Simulation summary

## scandium aluminum nitride (ScAlN$_{2}$) [P$\bar{4}$m2], +2% equibiaxial strain in (001)
SCAN results
volume: 12.5 Å³/atom

## CaPd2Pt2Ag [Imm2]
HSE results
volume: 17.8 Å³/atom

## Al$_{2}$Ga$_{4}$P$_{3}$As$_{3}$ [P$\bar{4}$m2]
HSE results
theoretical smallest direct gap: 2.133 eV

## barium yttrium oxide (Ba$_{3}$Y$_{4}$O$_{9}$) [R$\bar{3}$]
MACE-MPA-0+D3(BJ) (machine-learned potential) results
shear modulus (Hill average): 47.72 GPa
Young's modulus (Hill average): 124.5 GPa
elastic constant C11: 183.7 GPa
elastic constant C12: 83.18 GPa
elastic constant C13: 57.01 GPa
elastic constant C33: 195.6 GPa

## Si2SSe3 [Cm]
PET-OMAD-S+D3(BJ) (machine-learned potential) results
remark: doubtful: it relaxed to a cell whose proportions differ from the given one's by over 8%
energy of formation: -0.45 eV/atom

## indium aluminum selenide (InAlSe$_{2}$) [C2/c]
GGA-PBEsol results
bulk modulus: 21 GPa

## h-boron nitride, uniaxial ε_[11$\bar{2}$0] = +1%, ε$_{⊥}$ = 0
HSE results
theoretical smallest direct gap: 5.907 eV
measured: BN (hexagonal (layered), P63/mmc): smallest direct gap 6.42 eV (film, 300 K, photocurrent excitation spectroscopy)

## intermetallic CrAl$_{3}$ [I4/mmm]
r²SCAN results
remark: not the ground state; without LO-TO splitting
top optical phonon: 367 cm-1

## β-gallium(II) sulfide
HSE06+D3 results
volume: 22.0 Å³/atom
measured: volume 21.57 Å³/atom (diffraction)

## intermetallic MgY$_{2}$Cu [P4mm]
GGA-PBEsol results
lowest optical phonon at the zone centre (negative if imaginary): 86.16 cm⁻¹

## Ba2In2O5 [P4/mmm]
SevenNet-l3i5 (machine-learned potential) results
energy of formation: -2.00 eV/atom

## Li$_{8}$PoTe$_{3}$ [Pm$\bar{3}$m]
GGA-PBEsol results
static permittivity: 8.6

## BiIn$_{4}$Sb$_{2}$Se [I$\bar{4}$2m], (100) plane strained biaxially by +2%, remaining dimensions unchanged
r²SCAN results
mean distance to the nearest neighbour: 2.862 Å
shortest distance from Se to its first shell of neighbours: 2.828 Å
longest distance from Se to its first shell of neighbours: 2.828 Å

## zinc gallium aluminum selenide (Zn$_{3}$GaAlSe$_{6}$) [R3m]
MACE-MPA-0 (machine-learned potential) results
elastic constant C11: 70.87 GPa
elastic constant C12: 36.80 GPa
elastic constant C13: 9.23 GPa
elastic constant C33: 33.48 GPa
elastic constant C44: -0.88 GPa

## monoclinic Sb2SSeTe [P2_1/m], +3% biaxial strain in the (010) plane, other dimensions held
vdW-DF-cx results
theoretical smallest direct gap: 0.438 eV

## intermetallic CoAuAg$_{2}$ [R3m]
SOGGA results
net moment: 0.43 μB/atom

## V3W [P4/mmm]
r²SCAN results
resistivity from phonons at 300 K (in the basal plane): 17.56 μΩ cm
resistivity from phonons at 300 K (along c): 16.79 μΩ cm
electron-phonon coupling constant λ: 0.951
electrons' mean free path at 300 K: 3.085 nm

## Li2SnO3 [Cmmm]
GGA-PBEsol results
remark: without LO-TO splitting
top optical phonon: 609 cm-1

## CdZnSeTe [Pmm2], +2% biaxial strain in the (001) plane
HSE results
theoretical smallest direct gap: 1.479 eV

## MoZrS$_{2}$Te$_{2}$ [P3m1]
rVV10 results
lowest optical phonon at the zone centre (negative if imaginary): 21.28 cm⁻¹

## strontium hafnium antimonide (SrHfSb) [I4/mmm]
HSE results
energy of formation: -0.67 eV/atom

## TaMnIrAl [F-43m], +1.5% uniaxial strain along [111]
LDA results
remark: without LO-TO splitting
top optical phonon: 321 cm-1

## intermetallic SrCu$_{2}$Sn [R$\bar{3}$m]
GGA-PBEsol results
elastic Debye temperature: 250.5 K

## Cs2HgBr3Cl [Cm]
HSE results
theoretical band gap: 3.30 eV

## palladium dioxide (PdO$_{2}$) [Pa$\bar{3}$]
r²SCAN results
density of states within about 0.4 eV of the Fermi level: 0.680 states/eV per atom

## SrBaRbO$_{6}$Br [R3m]
MACE-MPA-0 (machine-learned potential) results
shear modulus (Hill average): 22.68 GPa
Young's modulus (Hill average): 58.46 GPa
Poisson's ratio (Hill average): 0.289
longitudinal speed of sound in a polycrystal: 4.126 km/s
transverse speed of sound in a polycrystal: 2.248 km/s
elastic Debye temperature: 284.9 K

## Rh$_{2}$LaSi$_{2}$C [I4/mmm], cell parameters taken from LaRh$_{2}$Si$_{2}$N
HSE results
theoretical band gap: 0.00 eV

## Ga$_{3}$SbTe$_{2}$ [P$\bar{3}$m1]
HSE results
density of states within about 0.2 eV of the Fermi level: 0.263 states/eV per atom

## BS [P-3m1]
r2SCAN+rVV10 results
energy relative to the R3m structure: -4.84 meV/atom

## sodium gallium chloride (Na$_{4}$GaCl$_{5}$) [C2/m]
WC results
remark: doubtful: it includes the strain energy of another functional's geometry
energy of formation: -1.61 eV/atom

## Zn$_{2}$OCl$_{2}$ [P$\bar{3}$m1]
r2SCAN+D3(BJ) results
remark: without LO-TO splitting
top optical phonon: 418 cm-1

## HgLaSbO [P4/nmm]
MACE-MPA-0 (machine-learned potential) results
remark: without LO-TO splitting
top optical phonon: 350 cm-1